First-principles data

According to DFT-PBE, BeCdSi₂P₄ (I-4) (at 4 GPa) has a lattice constant a of 5.316 Å, a lattice constant c of 10.38 Å, a density of 3.413 g/cm³, a mean distance to the nearest neighbour of 2.237 Å, a shortest distance from P to its first shell of neighbours of 2.183 Å and a longest distance from P to its first shell of neighbours of 2.480 Å. At the DFT-PBE level, SnSi₇ (Pm) shows a lattice constant a of 7.934 Å, a lattice constant b of 3.962 Å, a lattice constant c of 11.90 Å, a density of 2.967 g/cm³, a mean distance to the nearest neighbour of 2.394 Å and a β of the conventional cell of 109.4 °. According to DFT-PBEsol, Nb₃CrN₄ (Imm2) (at 3 GPa) has a lattice constant a of 2.880 Å, a lattice constant b of 11.13 Å, a lattice constant c of 4.958 Å, a density of 8.085 g/cm³, a mean distance to the nearest neighbour of 2.132 Å and a shortest distance from Nb to its first shell of neighbours of 2.135 Å. At the DFT-PBEsol level, CdMnS₂ (Cm) (-0.8% uniaxial strain along [010]) shows a lattice constant a of 6.850 Å, a lattice constant b of 3.978 Å, a lattice constant c of 6.547 Å, a density of 4.310 g/cm³, a mean distance to the nearest neighbour of 2.391 Å and a shortest distance from S to its first shell of neighbours of 2.354 Å. According to PBE+D3(BJ), W4SeTe7 (Pm) (-1.5% biaxial strain in the (001) plane) has a lattice constant a of 6.105 Å, a lattice constant b of 3.409 Å, a lattice constant c of 13.80 Å, a density of 9.875 g/cm³, a mean distance to the nearest neighbour of 2.711 Å and a shortest distance from Se to its first shell of neighbours of 2.626 Å. According to DFT-PBEsol, AuAg₂Cl₃ (Cmcm) has a lattice constant a of 4.119 Å, a lattice constant b of 21.18 Å, a lattice constant c of 5.810 Å, a density of 6.803 g/cm³ and a mean distance to the nearest neighbour of 2.561 Å. According to DFT-PBEsol, InGaP₂ (P3m1) (-3% biaxial strain in the (0001) plane) has a lattice constant a of 3.867 Å, a lattice constant c of 13.39 Å, a density of 4.721 g/cm³, a mean distance to the nearest neighbour of 2.396 Å, a shortest distance from In to its first shell of neighbours of 2.461 Å and a longest distance from In to its first shell of neighbours of 2.532 Å. At the DFT-PBEsol level, LiBiSeTe (Pmn2₁) (+1% uniaxial strain along [001]) shows a lattice constant a of 4.442 Å, a lattice constant b of 11.52 Å, a lattice constant c of 4.215 Å, a density of 6.505 g/cm³, a mean distance to the nearest neighbour of 2.705 Å and a shortest distance from Bi to its first shell of neighbours of 2.798 Å. According to PBE+D3(BJ), W3MoSe8 (Imm2) (-1.6% biaxial strain in the (010) plane) has a lattice constant a of 3.228 Å, a lattice constant b of 25.70 Å, a lattice constant c of 5.591 Å, a density of 9.158 g/cm³, a mean distance to the nearest neighbour of 2.524 Å and a shortest distance from W to its first shell of neighbours of 2.521 Å. According to DFT-PBE, InAuS3 (C2/c) (-1.2% biaxial strain in the (100) plane) has a lattice constant a of 5.499 Å, a lattice constant b of 11.97 Å, a lattice constant c of 7.323 Å, a density of 5.959 g/cm³, a mean distance to the nearest neighbour of 2.422 Å and a shortest distance from In to its first shell of neighbours of 2.573 Å. According to DFT-PBE, Co6CdP4 (P-6m2) has a lattice constant a of 6.635 Å and a lattice constant c of 3.359 Å. At the DFT-PBE level, ScSr₂TaO₆ (Pmm2) shows a lattice constant a of 4.067 Å, a lattice constant b of 8.226 Å, a lattice constant c of 4.076 Å, a density of 6.053 g/cm³, a mean distance to the nearest neighbour of 2.137 Å and a shortest distance from Ta to its first shell of neighbours of 1.958 Å. At the DFT (LDA) level, MnFe₅Se₆ (P-3m1) shows a lattice constant a of 3.484 Å, a lattice constant c of 15.52 Å, a density of 8.225 g/cm³, a mean distance to the nearest neighbour of 2.382 Å, a shortest distance from Se to its first shell of neighbours of 2.369 Å and a longest distance from Se to its first shell of neighbours of 2.471 Å. At the DFT-PBEsol level, MgZn₃O₄ (P3m1) (+4.5% uniaxial strain along [0001]) shows a lattice constant a of 3.207 Å, a lattice constant c of 10.83 Å, a density of 4.896 g/cm³, a mean distance to the nearest neighbour of 1.982 Å, a shortest distance from O to its first shell of neighbours of 1.967 Å and a longest distance from O to its first shell of neighbours of 2.008 Å. At the DFT-PBE level, KI (potassium iodide) (P6₃/mmc) (at 1 GPa) shows a lattice constant a of 4.830 Å, a lattice constant c of 8.511 Å, a density of 3.205 g/cm³, a mean distance to the nearest neighbour of 3.508 Å, a shortest distance from I to its first shell of neighbours of 3.508 Å and a longest distance from I to its first shell of neighbours of 3.508 Å. Measurements on KI (Fm-3m) at ambient pressure find a density of 3.13 g/cm³ (theoretical density). At the DFT-PBEsol level, Nb₂AsP (Imm2) (-0.8% biaxial strain in the (001) plane) shows a lattice constant a of 3.328 Å, a lattice constant b of 3.375 Å, a lattice constant c of 11.54 Å, a density of 7.476 g/cm³, a mean distance to the nearest neighbour of 2.533 Å and a shortest distance from As to its first shell of neighbours of 2.577 Å. At the DFT-PBEsol level, rutile FeF2 (P42/mnm) shows a lattice constant a of 4.654 Å, a lattice constant c of 3.309 Å, a density of 4.348 g/cm³ and a mean distance to the nearest neighbour of 1.985 Å. Experiment gives FeF2 (P42/mnm) a = 4.7, c = 3.31 Å (rutile) and a density of 4.28 g/cm³ (rutile). According to DFT-PBE, Hf₃TiN₄ (R-3m) (+2.4% biaxial strain in the (10-10) plane) has a lattice constant a of 3.151 Å, a lattice constant c of 31.62 Å, a density of 11.49 g/cm³, a mean distance to the nearest neighbour of 2.230 Å, a shortest distance from Hf to its first shell of neighbours of 2.230 Å and a longest distance from Hf to its first shell of neighbours of 2.297 Å. At the DFT-PBE level, NbW (I4₁/amd) (-1% biaxial strain in the (110) plane) shows a lattice constant a of 6.474 Å, a lattice constant c of 6.409 Å, a density of 13.69 g/cm³, a mean distance to the nearest neighbour of 2.774 Å, a shortest distance from Nb to its first shell of neighbours of 2.774 Å and a longest distance from Nb to its first shell of neighbours of 2.814 Å. According to DFT-PBEsol, GeSi2O6 (C2) (-0.8% uniaxial strain along [001]) has a lattice constant a of 8.681 Å, a lattice constant b of 4.926 Å, a lattice constant c of 5.478 Å, a density of 3.187 g/cm³, a mean distance to the nearest neighbour of 1.649 Å and a shortest distance from Si to its first shell of neighbours of 1.632 Å. According to DFT-PBE, TiCoPt₂Al₂ (Amm2) has a lattice constant a of 3.960 Å, a lattice constant b of 3.884 Å, a lattice constant c of 11.15 Å, a density of 10.67 g/cm³ and a mean distance to the nearest neighbour of 2.594 Å. At the DFT-PBE level, delafossite CuInO2 (R-3m) shows a lattice constant a of 3.360 Å, a lattice constant c of 17.52 Å, a density of 6.118 g/cm³ and a mean distance to the nearest neighbour of 1.942 Å. Experiment gives CuInO2 (R-3m) a = 3.29, c = 17.39 Å (3-layer polytype, powder). According to DFT (LDA), Si₂GeN₄ (P2₁/m) (+1% uniaxial strain along [100]) has a lattice constant a of 7.778 Å, a lattice constant b of 2.947 Å, a lattice constant c of 7.726 Å, a density of 4.003 g/cm³, a mean distance to the nearest neighbour of 1.742 Å and a shortest distance from Ge to its first shell of neighbours of 1.806 Å. According to DFT-PBEsol, CeLaRu₄ (F-43m) (at 4 GPa) has a lattice constant a of 7.470 Å, a density of 10.89 g/cm³, a mean distance to the nearest neighbour of 2.790 Å, a shortest distance from Ru to its first shell of neighbours of 2.636 Å, a longest distance from Ru to its first shell of neighbours of 2.645 Å and a change in volume of -2.164 %.